Computed values

Sn3WSe8 in P-3m1, No. 164; rev-vdW-DF2; mean atomic volume: 25.6 A^3/atom
Co5RuZrGe6 in Cmm2, No. 35; GGA-PBEsol; DOS within ~0.4 eV of EF: 0.734 states/eV per atom
Zr2PbBaO6 in Pmm2, No. 25, (100) biaxial strain, ε = +3%; GGA-PBE; mean atomic volume: 15.7 A^3/atom
CdPbS2 in R-3m, No. 166, in the PbCdSe2 lattice; GGA-PBE; elastic tensor component C11: 52.73 GPa; elastic tensor component C12: 32.17 GPa; elastic tensor component C13: 18.98 GPa; elastic tensor component C33: 65.90 GPa; elastic tensor component C44: 8.52 GPa
ZrHf3Se8, isolated sheet, biaxially strained in plane by +1.5%; WC; calculated minimum direct band gap: 0.670 eV
Fe in Fm-3m; MACE-MPA-0 (machine-learned potential); bulk modulus: 64 GPa; vs measured: Fe (bcc, Im-3m): bulk modulus = 168.3 GPa
Ru2NbTi in P4/mmm, No. 123; GGA-PBEsol; lowest Γ-point phonon frequency excluding acoustic modes (imaginary reported as negative): 142.2 cm⁻¹
SnCdCu2O4 in P312, No. 149; LDA (remark: doubtful: it includes the strain energy of another functional's geometry); formation energy: -1.16 eV/atom
OsHfSi in P-62m, No. 189, -2.4% axial strain in the [11-20] direction; GGA-PBEsol (remark: doubtful: the average over energy may be far from the value at the Fermi level itself, and can even change the other way); DOS within ~0.2 eV of EF: 0.423 states/eV per atom
wurtzite magnesium selenide; PW91; mean atomic volume: 27.4 A^3/atom
MnTmB3C in Pbam, No. 55; GGA-PBE; a: 5.614 angstrom; b-axis length: 11.11 angstrom; unit-cell parameter c: 3.480 angstrom
FeNi in C2/m, No. 12, +1.5% axial strain in the [010] direction; PET-OMat-S (machine-learned potential); E_strain: 1.703 meV atom⁻¹; σ (uniaxial, tension positive): 3.106 GPa
TiLaO2Se in P4/mmm, No. 123; WC; DOS within ~0.2 eV of EF: 0.393 states/eV per atom
SbNbO4 in Cmmm, No. 65; GGA-PBEsol; mean atomic volume: 13.3 A^3/atom; vs measured: SbNbO4 (Pna21): volume = 13.47 Å³/atom (diffraction)
lanthanum chromium triantimonide (LaCrSb3) in Pbcm, No. 57; LDA (remark: doubtful: it includes the strain energy of another functional's geometry); formation energy: -0.45 eV/atom
CdCs2Se2O6 in R-3m, No. 166, in the Rb2CdSe2O6 lattice; LDA; lowest Γ-point phonon frequency excluding acoustic modes (imaginary reported as negative): 83.74 cm⁻¹; ε∞ (isotropic average): 3.737; static refractive index n(0) averaged over directions: 1.933; double refraction (ne − no): -0.139